Compound  Symmetry  Theory  Atomic volume [Å³ per atom]  experiment
Al4B4N4Sb3As  P-6m2  PET-MAD-S 1.6+D3(BJ) (machine-learned potential)  17.7  -
antifluorite Ir₂P  -  PET-OMAD-S (machine-learned potential)  14.1  volume = 14.19 Å³/atom (diffraction)
NbCrN₂  P3m1  PET-OMat-S (machine-learned potential)  12.0  -
D022 TiAl₃  -  PET-OMAD-S (machine-learned potential)  15.6  -
Si₅GeC₆  P31m  DFT (LDA)  10.4  -
HfTiSiGeO₈  I4̄m2  MACE-MPA-0 (machine-learned potential)  10.9  -
BaSrTi₂O₆  I4mm  DFT (PBEsol)  12.5  -
ordered BaTe₀.₅Se₀.₅  P4/mmm  PBE+D4  39.3  -
GaAl3PAs3  Amm2  DFT (PBE)  22.9  -
Cs₂HgS₂  Pbam  PET-MAD-S 1.6 (machine-learned potential)  37.4  -
Al3InP4  P-43m  DFT (PBE)  22.1  -
BaSr  Pm-3m  DFT (LDA)  51.0  -
CdHgSe2  P3m1  MACE-MPA-0 (machine-learned potential)  30.7  -
Cd₃ZnHgSeTe₄  C222  SevenNet-0 (machine-learned potential)  33.7  -
MgZnF4  P-421m  SevenNet-0 (machine-learned potential)  11.8  -
ordered Sc₀.₅In₀.₅N  P4/mmm  DFT (PBEsol)  11.9  -
WIrO₄  Cmmm  DFT (PBEsol)  10.9  -
In₂NP  P3m1  DFT (PBEsol)  20.1  -
L12 Ni₃Fe  Pm3̄m  EAM (force field)  11.1  volume = 11.14 Å³/atom (diffraction)
CdSnPAs  R3m  optB88-vdW  28.7  -
Pd₂Ni₃  C2/m  MEAM (force field)  12.7  -
PdNiSi  P-62m  DFT (PBEsol)  12.3  -
zinc-blende Sn₀.₅Ge₀.₅  -  DFT (PBE)  30.0  -
ZnTe  F4̄3m  Stillinger-Weber (force field)  28.4  volume = 28.08 Å³/atom (diffraction)